Computed values

DD-r2SCANH with spin-orbit coupling predicts that PbSi$_2$O$_6$ (P-31m) has a lowest direct band-to-band transition energy minus band gap in DD-r2SCANH of 0.20 eV.

r2SCAN+U predicts that CoSO4 (Cmcm) has a volume of 11.2 Å3/atom. Experimentally, CoSO4 (Pnma) has a volume of 11.45 Å³/atom (diffraction).

phonons at Γ and the response to a field (r2SCAN+rVV10) gives ZnSb$_2$ (P4$_1$2$_1$2) (temperature: 600, carriers: electrons, doping: 19) an ε$_{static}$ as supplied to AMSET of 13.5 and an effective polar phonon energy of 20 meV.

r2SCAN+U gives MoAcO$_3$ (Pnma) an elastic shear modulus of 68 GPa and an E-modulus of 180 GPa.

phonons alone in r2SCAN, at 300 K predicts that SnNb$_2$Ta (Ama2) has an electron MFP at 300 K from r²SCAN of 0.8 nm.

HSE06 gives orthorhombic Li$_2$CuVO$_4$ (Pmn2$_1$, orthorhombic) a net spin moment of 0.00 Bohr magnetons per atom.

r2SCAN gives nitrogen trifluoride(10-10) surface (P6$_3$mc) a VBM depth below vacuum of 9.04 eV.

r2SCANh gives TaCaNF$_4$ (C2/c) a heat of formation of -3.20 eV per atom.

PBEsol gives wurtzite BeO (P63mc) a D$_{calc}$ of 3.02 g/cm^3. In experiments on BeO (P63mc), the density is 3 g/cm³ (alpha, hexagonal).

r2SCAN, of the electrons alone, at long wavelengths gives Si$_7$P$_9$H$_3$ (P3) an optical birefringence of 0.471 and a real part of the refractive index of 2.606.

r2SCAN predicts that LaSr$_2$ (P4/nmm) has a net spin moment of 0.00 Bohr magnetons per atom.

DD-RSH-CAM with spin-orbit coupling predicts that Sn$_3$TiO$_8$ (Immm) has a computed energy by which the lowest direct gap exceeds the band gap with the DD-RSH-CAM functional of 0.00 eV.